Calculated properties

crystal & symmetry & lab value & functional & computed minimum direct band gap [eV] & computed energy gap including spin-orbit interaction [eV] & mass density [g/cm³] & energy above the lowest-energy combination of other phases [meV atom⁻¹] \\
\hline
barium lutetium oxide (Ba3Lu4O9) & R3, No. 146 & band gap 5.64 eV (powder, diffuse reflectance) & HSE06 & 5.07 & 5.04 & 8.03 & -9 \\